| Crystal | Symmetry | Case | Functional | Remark | Result | experiment |
|---|---|---|---|---|---|---|
| Hg2Nb2O7 | Fd-3m | +1% biaxial strain in the (001) plane | MACE-MPA-0 (machine-learned potential) | - | volume per atom 13.9 Å³/atom | - |
| Ta2CP | P63/mmc | - | r2SCAN | - | D(E) averaged from about 0.2 eV below to about 0.2 eV above EF 0.285 states/eV per atom | - |
| wurtzite SiGe | P63mc, no. 186 | - | SCAN | doubtful: it includes the strain energy of another functional's geometry | E_form 0.05 eV atom⁻¹ | - |
| Li2HfWO6 | R3, no. 146 | uniaxial strain ∥ [0001]: +3.6%, transverse dimensions constant | PBE | doubtful | average electron effective mass 1.15 mₑ | - |
| ruthenium(III) bromide (RuBr3) | P63/mcm, no. 193 | - | LDA | - | volume per atom 23.1 Å³/atom | volume 26.69 Å³/atom (293 K, diffraction) |
| In2PAs | P-4m2 | +2.25% uniaxial strain along [001], other dimensions held | PET-OMat-S (machine-learned potential) | without LO-TO splitting | highest phonon wavenumber at q = 0 (without LO–TO splitting) 274 cm^-1 | - |
| TiSiO4 | I41md | +1.5% biaxial strain in the (100) plane | PBE | - | average electron effective mass 2.10 mₑ | - |
| B3 zinc oxide | - | -2% (111) biaxial strain | RPBE | without LO-TO splitting | highest phonon wavenumber at q = 0 (without LO–TO splitting) 361 cm^-1 | ZnO (P63mc): highest zone-centre phonon 552 cm⁻¹ (the silent B1 mode, at 10 K, by inelastic neutron scattering, on a single crystal) |
| GeBi2Te4 | - | free-standing 2D crystal, uniaxial ΔL/L0 = -0.8% along the in-plane direction orthogonal to a shortest lattice vector | HSE06@PBE | doubtful: the k-points may have missed a band edge, or a crossing of bands | valence band maximum below the vacuum level 5.42 eV | - |
| Co3TlN | Pm-3m, no. 221 | AFM, alternating (111) planes | vdW-DF | - | volume per atom 12.3 Å³/atom | - |
| CdZnO2 | R3m | -0.5% biaxial strain in the (11-20) plane | PBE | - | cell parameter a 3.420 Å; lattice constant c 17.14 Å; density 5.988 g/cm³; average distance from each atom to its closest neighbor 2.045 Å; distance from cadmium to the closest atom in its first coordination shell 2.188 Å; longest Cd–neighbour distance in the first coordination sphere 2.223 Å | - |
| HfZrCl8 | P2 | - | HSE06@PBE | - | calculated energy band gap 5.21 eV | - |
| willemite-II silicon nitride | - | -4.5% (110) biaxial strain | GLLB-SC | doubtful | reciprocal of the direction-averaged inverse hole effective mass 1.298 mₑ | - |
| TiHf2NbO8 | Cmm2 | - | LDA | doubtful | D(E) averaged from about 0.4 eV below to about 0.4 eV above EF 0.352 states/eV per atom; spin polarisation of the electronic states near the Fermi level 35.98 % | - |
| fcc calcium | Fm-3m, no. 225 | - | PET-OMat-S (machine-learned potential) | - | bulk modulus B0 17 GPa | bulk modulus 17.2 GPa |
| Mo3ReS8 | P-6m2 | +3% biaxial strain in the (0001) plane | r2SCAN | - | largest local spin magnetic moment μ_spin 0.466 Bohr magnetons | - |